DFT results

At the PET-OMAD-S (machine-learned potential) level, ZrHf3Si4 (Pm) shows a cell volume per atom of 16.9 Å^3/atom.
As measured, unstrained CsGaS2 (C2/c) has a volume of 30.83 Å³/atom (diffraction). At the PBE+D4 level, CsGaS2-mC16 (C2/c) (+1% uniaxial strain along [010]) shows a cell volume per atom of 31.5 Å^3/atom.